DFT results

Task: estimate the HSEsol result for a 2D sheet of SiSSe (on the lattice of GeSSe) (remark: doubtful).
Answer: electron affinity 5.44 eV

Q: What does SevenNet-0 (machine-learned potential) give for Fe2Co2Ni (R3m, #160)?
A: The lowest optical phonon at the zone centre (negative if imaginary) is 62.86 cm⁻¹.

Q: What does GGA-PBE give for Mn3AlC (Pm-3m, #221) (spins ferromagnetic)?
A: The formation energy is -0.21 eV per atom.

Q: What does GGA-PBEsol give for layered double perovskite BaLaCo2O6 (remark: doubtful)?
A: The magnetic moment is 0.44 μB per atom.
In experiments on it, the saturation moment per atom is 0.4 μB (5 K, SQUID magnetometry).

Task: estimate the optB88-vdW result for alpha-MoO3 (Pnma).
Answer: calculated band gap 1.85 eV
Experiment gives it an optical gap of 3.05 eV (direct edge, optical spectra).

Q: What does rev-vdW-DF2 give for ZrSnS3Se (P3m1, #156) (+1.5% biaxial strain in the (0001) plane, other dimensions held)?
A: The hole mass (harmonic mean over directions) is 0.326 m_e.

Task: estimate the GGA-PBEsol result for Nb2WMo2 (C2/m, #12) (+1.2% uniaxial strain along [010]).
Answer: volume 16.2 Å³ per atom

Q: What does GGA-PBE give for MnTe (manganese(II) telluride) (R-3m, #166)?
A: The volume is 24.1 Å³ per atom.
Experiment gives MnTe (P63/mmc) a volume of 25.20 Å³/atom (diffraction).

Q: What does PET-MAD-S 1.6 (machine-learned potential) give for MgHgH3F (Amm2, #38) (remark: without LO-TO splitting)?
A: The highest zone-center phonon is 1441 cm⁻¹.

Task: estimate the SevenNet-l3i5+D3(BJ) (machine-learned potential) result for NaLiTa2O6 (R32, #155).
Answer: volume 11.4 Å³ per atom

Task: estimate the r²SCAN result for Co3O4 (tricobalt tetraoxide) (Fd-3m, #227) (remark: not the ground state).
Answer: magnetic moment 0.43 μB per atom

Task: estimate the PET-OMAD-S (machine-learned potential) result for PbGeO3 (lead metagermanate) (Cm, #8).
Answer: volume 15.2 Å³ per atom
When PbGeO3 (R-3) is measured, the volume is 17.08 Å³/atom (293 K, diffraction).

Q: What does GGA-PBEsol give for TaVS5 (Pm, #6)?
A: The volume is 20.0 Å³ per atom.

Task: estimate the GGA-PBE result for ScInN2 (R-3m, #166).
Answer: volume 12.2 Å³ per atom

Q: What does SevenNet-0 (machine-learned potential) give for Cd3ZnTe4 (P-43m, #215)?
A: The bulk modulus is 35 GPa.

Q: What does DFT-LDA give for Pb3ZrTi2O9 (P4mm)?
A: The calculated smallest direct gap is 2.746 eV.

Q: What does GGA-PBEsol give for RbKO (P4/nmm)?
A: The volume is 23.5 Å³ per atom.

Task: estimate the GGA-PBE result for Cu2GaAlSe4 (I-4, #82).
Answer: electron effective mass 0.07 electron masses

Q: What does GW (G0W0 from PBE) give for rutile (titania)?
A: The calculated band gap is 3.16 eV.
Experimentally, TiO2 (P42/mnm) has a band gap of 2.98 eV (powder, diffuse reflectance).

Q: What does r²SCAN give for TiN (titanium mononitride)?
A: The density of states within about 0.2 eV of the Fermi level is 0.397 states/eV per atom and the mean Fermi velocity is 7.452 10⁵ m/s.

Q: What does DFT-LDA give for matlockite (PbFCl) (remark: without LO-TO splitting)?
A: The highest zone-center phonon is 307 cm⁻¹.

Task: estimate the r²SCAN result for Ag2Cu3InSn2 (Pm, #6).
Answer: shortest distance from In to its first shell of neighbours 2.746 Å and longest distance from In to its first shell of neighbours 2.916 Å

Q: What does rev-vdW-DF2 give for Sn2Si4C3Ge3 (P3m1, #156) (at 4 GPa)?
A: The lattice constant a is 3.099 Å, the lattice constant c is 22.92 Å, the density is 5.258 g/cm³, the mean distance to the nearest neighbour is 2.159 Å, the shortest distance from C to its first shell of neighbours is 1.853 Å and the longest distance from C to its first shell of neighbours is 1.904 Å.

Q: What does GGA-PBEsol give for Al3BN4 (P-43m, #215) (+2.4% biaxial strain in the (001) plane)?
A: The volume is 9.4 Å³ per atom.

Task: estimate the GGA-PBE result for Al12P6As3BiSb2 (P1, #1) (remark: doubtful: it includes the strain energy of another functional's geometry).
Answer: formation energy -0.40 eV per atom

Task: estimate the GGA-PBE result for CsHgSe (Cmcm, #63).
Answer: density of states within about 0.2 eV of the Fermi level 1.115 states/eV per atom

Q: What does r²SCAN give for TiMoSi2 (Pmm2, #25) (+1.5% biaxial strain in the (001) plane, other dimensions held)?
A: The mean distance to the nearest neighbour is 2.638 Å, the shortest distance from Mo to its first shell of neighbours is 2.625 Å and the longest distance from Mo to its first shell of neighbours is 3.163 Å.

Q: What does PET-OMat-S (machine-learned potential) give for Ca2AgAuP2 (P-6m2, #187)?
A: The bulk modulus is 68 GPa.

Q: What does HSE give for KRb3Ni2O4 (Amm2, #38) (+1.2% biaxial strain in the (001) plane)?
A: The calculated band gap is 3.85 eV.

Task: estimate the PBE+D2 result for a 2D sheet of TiCrCl6.
Answer: largest spin moment on one atom 2.774 μB

Task: estimate the PET-OMAD-S (machine-learned potential) result for ScGaN2 (R-3m, #166) (remark: without LO-TO splitting).
Answer: highest zone-center phonon 627 cm⁻¹

Task: estimate the GGA-PBEsol result for RbSr2AsI2 (P-6m2, #187) (remark: doubtful).
Answer: static dielectric constant 10.0